Simulation summary

Q: What does hybrid DFT (HSE06) give for Bi8 Ca3 Mg1 O24 Sn4 (space group R3, no. 146) (treated as non-magnetic)?
A: The volume is 14.7 Å³/atom.

In experiments on Rh1 Sn2 (I4/mcm), the volume is 19.25 Å³/atom (diffraction).
Task: estimate the r2SCAN+rVV10 result for Rh1 Sn2 (space group Cmce, no. 64).
Answer: volume 20.2 Å³/atom

Task: estimate the DFT (r2SCAN) result for Nb2 Pt1 Zr2 (space group I4/mmm, no. 139).
Answer: volume 19.0 Å³/atom

Task: estimate the DFT (r2SCAN) result for Sc4HgS2 (space group Cmcm).
Answer: volume 20.2 Å³/atom

Q: What does DFT (r2SCAN) give for Fe2CoSi (space group P4/nmm)?
A: The volume is 10.9 Å³/atom.

Task: estimate the r2SCAN+rVV10 result for Sr3Sb2O (space group Cmcm).
Answer: volume 29.3 Å³/atom

Task: estimate the DFT (PBEsol) result for Ni3 Si1 Zr2 (space group P63/mmc, no. 194).
Answer: volume 13.8 Å³/atom

Experimentally, CoAs2 (P21/c) has a volume of 15.42 Å³/atom (diffraction).
Task: estimate the DFT (r2SCAN) result for clinosafflorite (cobalt diarsenide).
Answer: volume 15.3 Å³/atom

Task: estimate the r2SCAN+rVV10 result for Ca2 P2 Sr1 (space group P-3m1, no. 164).
Answer: volume 28.3 Å³/atom

Task: estimate the DFT (r2SCAN) result for In1 Ta3 (space group Pm-3n, no. 223).
Answer: volume 18.6 Å³/atom

Task: estimate the DFT (r2SCAN) result for La1 Rh2 Sb2 (space group P4/nmm, no. 129).
Answer: volume 21.8 Å³/atom

Q: What does r2SCANh give for Nb2 O7 Sn2 (space group C2/m, no. 12)?
A: The volume is 14.2 Å³/atom.

Task: estimate the rev-vdW-DF2 result for C1 Cl1 Y1 (space group C2/m, no. 12).
Answer: volume 19.6 Å³/atom

Q: What does DFT (r2SCAN) give for Cu1 Si2 Ti2 (space group P4/mbm, no. 127)?
A: The volume is 14.2 Å³/atom.

Q: What does DFT (r2SCAN) give for CrCoGa2 (space group Fm-3m)?
A: The volume is 13.0 Å³/atom.

Q: What does r2SCANh give for Al4 As1 Ga12 P15 (space group R3m, no. 160)?
A: The volume is 20.4 Å³/atom.